| Crystal | Symmetry | Functional | Result | experiment |
|---|---|---|---|---|
| Mo-Co compound MoCo₃ | R-3m | r2SCAN | E_f 0.14 eV atom⁻¹ | MoCo3 (P63/mmc): formation enthalpy = -21.2 kJ/mol (298 K, solid-electrolyte emf data) |
| Na3Sr2IrO6 | C2/m | r2SCAN | largest atomic magnetic moment 0.86 μB; μ_0M 0.00 T; energy advantage of parallel spin alignment over the best alternative arrangement -7 meV per magnetic atom | - |